Simulation summary

formula, space group, system, method, remark, result, experimental value
ordered Ta0.125Nb0.875P, "Cmm2, #35", -, TM, -, density of states within about 0.4 eV of the Fermi level 0.233 states/eV per atom, -
(101)-oriented AgCuGa4 surface, "P4/mmm, #123", 6.8 Å thick film, r2SCAN meta-GGA, -, mean distance to the nearest neighbour 2.473 Å; distance between the film's outermost nuclei 5.001 Å; shortest distance between two atoms 2.417 Å, -
(10-11)-oriented Sn4SbP2 surface, "R-3m, #166", 10.5 Å thick film, HSE06 hybrid DFT, doubtful: it includes the strain energy of another functional's geometry, surface energy 0.42 J/m², -
RbMgRhCl6, P312, -, TM, doubtful: it includes the strain energy of another functional's geometry, energy of formation -1.47 eV per atom, -
(10-10)-oriented Zn6S5Se surface, "P31m, #157", 11.4 Å thick film, DFT-LDA, -, electron affinity 3.89 eV, -
(100)-oriented Cd2SnGeAs4 surface, "I-4, #82", 12.0 Å thick film, DFT (PBEsol), -, electron affinity 4.20 eV, -
Cr3Si4, "I4/mmm, #139", -, HSE06 hybrid DFT, -, calculated band gap 0.00 eV, -
(110)-oriented Fe3Pd5 surface, "P4/mmm, #123", 5.7 Å thick film, HSEsol, doubtful, spin polarisation near the Fermi level -38.52 %, -
cubic tin monotelluride, -, "Ti incorporated on the Sn sublattice (Ti_Sn), 1/16 substitution", DFT (PBEsol), -, calculated gap between filled and empty levels 0.000 eV, -
ordered SnS0.25Se1.75, "Cm, #8", -, DFT (PBEsol), doubtful, mean electron mass 0.32 electron masses, -
ordered Hf0.7Zr0.3, "Immm, #71", -, DFT (PBEsol), -, energy of formation 0.04 eV per atom, -
YPd2Si2, -, "film, in (100) orientation,, about 8 Å thick, with platinum in place of the outermost palladium", HSE06 hybrid DFT, -, work function 4.36 eV, -
BaRh4O8, "R-3m, #166", "S incorporated on the O sublattice (S_O) (site 1 of 2), 1/16 substitution", r2SCAN meta-GGA, -, lattice constant a 6.156 Å; lattice constant c 18.24 Å; mean distance from the doped site to its 3 nearest neighbours 2.311 Å; change in volume per atom 0.521 %, -
MgPtSn, P-62m, "Ni substituting for Pt (next to 3 Mg and 6 Sn), 1 in 9", r2SCAN meta-GGA, -, substitution energy 0.97 eV, -
LaPtAlSi2, "I4mm, #107", -, rev-vdW-DF2, -, density of states within about 0.2 eV of the Fermi level 0.358 states/eV per atom, -
Nb15In, "Pm-3m, #221", "neutral Nb vacancy (V_Nb) (site 4 of 4), In-rich limit, 32-atom supercell", MACE-MPA-0 (machine-learned potential), -, defect formation energy 2.60 eV, -
Sr6Ga5N, R-3c, -, optB86b-vdW, doubtful: it includes the strain energy of another functional's geometry, energy of formation -0.57 eV per atom, -
monoclinic dibarium titanate, -, -, MACE-MPA-0 (machine-learned potential), -, energy of formation -3.15 eV per atom, formation enthalpy = -2243 kJ/mol
Tl2Fe3S4, "C2/m, #12", "neutral Fe-on-Tl antisite (Fe_Tl), 36 atoms per supercell", DFT-LDA, -, density of states within about 0.4 eV of the Fermi level 1.055 states/eV per atom; spin polarisation near the Fermi level -14.68 %; net spin moment of the cell 32.53 μB; largest spin moment on one atom 2.843 μB, -
NaCr5Se8, C2/m, "neutral Se vacancy (site 1 of 4), 28-atom cell", r2SCAN meta-GGA, -, mean outward shift of the defect site's first shell of neighbours 0.051 Å, -
TaPt3Se6Te2, "P3m1, #156", "vanadium incorporated on the Pt sublattice (site 1 of 3), 1/9 substitution", BEEF-vdW, doubtful: it relaxed to a cell whose proportions differ from the given one's by over 8%, density of states within about 0.4 eV of the Fermi level 0.452 states/eV per atom; spin polarisation near the Fermi level 21.03 %; net spin moment of the cell 1.32 μB; largest spin moment on one atom 1.559 μB, -
ordered Ta0.5Nb0.5Zn3, "P4/mmm, #123", -, BEEF-vdW, -, calculated band gap 0.00 eV, -
CsTlBr2, "R-3m, #166", "neutral Cs-on-Tl antisite (Cs_Tl), 28-atom supercell, referenced to the pure elements", MACE-MPA-0 (machine-learned potential), -, defect formation energy -1.77 eV, -
(001)-oriented RuAl3 surface, "P42/mnm, #136", 9.8 Å thick film, TM, -, work function 3.95 eV, -